r2SCAN run on CaCdO2 (Fd-3m) finished: average volume per atom = 13 Å³ per atom
r2SCAN run on O6PbSn2 (Pbcn) finished: average volume per atom = 12 Å³ per atom
r2SCAN run on Al2O7Si2 (P21/c) finished: average volume per atom = 10 Å³ per atom
r2SCAN run on Sc3Pt4Zn (P4/mmm) finished: average volume per atom = 17 Å³ per atom
r2SCAN run on GaO (gallium monoxide) (Amm2) finished: average volume per atom = 17 Å³ per atom
r2SCAN run on HfMoV (Imma) finished: average volume per atom = 17 Å³ per atom
r²SCAN+rVV10 run on As8In5Rb9 (Ccce) finished: average volume per atom = 33 Å³ per atom
r²SCAN+rVV10 run on Pt3In2Sb (Cmcm) finished: average volume per atom = 20 Å³ per atom
r2SCAN run on AgCu2P6 (P21/c) finished: average volume per atom = 17 Å³ per atom
r2SCAN run on RbMn4O8 (P2/m) finished: average volume per atom = 11 Å³ per atom
r2SCAN run on Al3Cu2Se (R-3m) finished: average volume per atom = 17 Å³ per atom
PBEsol run on SrLa3Te4 (Pm-3m) finished: average volume per atom = 33 Å³ per atom
r2SCAN run on CNRe6 (P-6m2) finished: average volume per atom = 12 Å³ per atom
r2SCAN run on Cs2GeH3 (P3m1) finished: average volume per atom = 41 Å³ per atom
r2SCAN run on Ca2LuSe2S (P-3m1) finished: average volume per atom = 23 Å³ per atom
r²SCAN+U run on Fe2MnO6Ti (Pna21) finished: average volume per atom = 11 Å³ per atom
HSE06 run on Cd2NbO6Ti (R-3) finished: average volume per atom = 15 Å³ per atom
r²SCAN+rVV10 run on calcite-type magnesium carbonate finished: average volume per atom = 9 Å³ per atom [expt.: volume = 9.31 Å³/atom (diffraction)]
r²SCAN+U run on KHf2V3O12 (R-3c) finished: average volume per atom = 17 Å³ per atom
r2SCAN run on Ca4IrY (I4/m) finished: average volume per atom = 36 Å³ per atom
r2SCAN run on As4B5Ge (I-4) finished: average volume per atom = 14 Å³ per atom
r2SCAN run on NaSnCl3 (sodium tin trichloride) (R3c) finished: average volume per atom = 30 Å³ per atom
r²SCAN+rVV10 run on Bi3Sr4Te (Im-3m) finished: average volume per atom = 34 Å³ per atom
r2SCAN run on MgO3Zn2 (Imm2) finished: average volume per atom = 12 Å³ per atom